Task: estimate the rVV10 result for Ge substituting for P (site 2 of 5) in SbP5 [Cm] (1 in 30).
Answer: substitutional energy 0.0 eV

Task: estimate the HSE result for a (112̄0) slab of ordered CdS₀.₄Se₀.₆ [R3m] (4.2 Å slab).
Answer: specific surface energy 0.3 J/m²

Task: estimate the r²SCAN+D3(BJ) result for a neutral S vacancy in Hg2SO4 [P2/c] (28-atom cell) (remark: doubtful: the result may have an error that comes from the set-up or the analysis).
Answer: average outward relaxation of the first-neighbor shell around the defect -0.631 angstrom

Q: What does HSE give for Ba₄SO₃ [Cmce]?
A: The computed energy gap is 3.2 eV.

Task: estimate the r²SCAN result for the neutral S_{Te} defect (next to 1 Ga and 2 In) in In₂Ga₂STe₅ [Cm] (30-atom cell, chemical potentials of the pure elements).
Answer: formation energy -0.5 eV

Q: What does GGA-PBEsol give for a (100) slab of Ta₂Si [I4/mcm] (15.3 Å slab)?
A: The computed energy gap is 0.0 eV.
In the lab, bulk Ta2Si (I4/mcm) shows a band gap of 0 eV (metallic, no gap).

Task: estimate the HISS result for a neutral Al vacancy (site 2 of 2) in Ag2Al [P-62m] (27-atom cell) (remark: doubtful).
Answer: density of states N(E) averaged over approximately E_F ± 0.4 eV 0.174 states/eV per atom

Task: estimate the GGA-PBEsol result for BaCa₂Br₆ [P3̄1m].
Answer: Voigt–Reuss–Hill shear modulus 7.09 GPa, Young's modulus E in the Hill approximation 19.15 GPa, second-order elastic constant C11 33.27 GPa, second-order elastic constant C12 19.60 GPa and second-order elastic constant C13 17.19 GPa

Q: What does WC give for a freestanding sheet of As₂S₂Se?
A: The electron affinity is 3.3 eV.

Task: estimate the PET-MAD-S 1.6 (machine-learned potential) result for a (100) slab of Ga₃N₂P [C2] (5.1 Å slab).
Answer: specific surface energy 1.1 J/m²

Task: estimate the r²SCAN result for Sc₂InS₄ [I4₁/amd].
Answer: unit-cell parameter a 7.647 angstrom and length of lattice vector c 10.81 angstrom

Q: What does GGA-PBEsol give for GdNi₂O₄ [I4₁/a]?
A: The unit-cell parameter a is 5.572 angstrom and the length of lattice vector c is 9.516 angstrom.

Task: estimate the r²SCAN result for a (100) slab of Y₃Ge₂ [P4/mbm] (11.3 Å slab).
Answer: density of states N(E) averaged over approximately E_F ± 0.2 eV 0.910 states/eV per atom

Q: What does LDA give for the neutral V_{Al} defect (14-fold site) in RuRh₂Al₃ [P4/mmm] (24-atom cell, chemical potentials of the pure elements) (remark: doubtful: it includes the strain energy of another functional's geometry)?
A: The formation energy is 4.5 eV.

Q: What does LDA give for CsCuBr₃ [I4/mmm]?
A: The volume per atom is 27 Å³ per atom.
Experimentally, CsCuBr3 (C2221) has a volume of 30.98 Å³/atom (diffraction).

Q: What does optB88-vdW give for a freestanding sheet of WMoSe₂Te₂ [Cm] (3-layer stack)?
A: The electron effective mass m* is 0.53 m_e.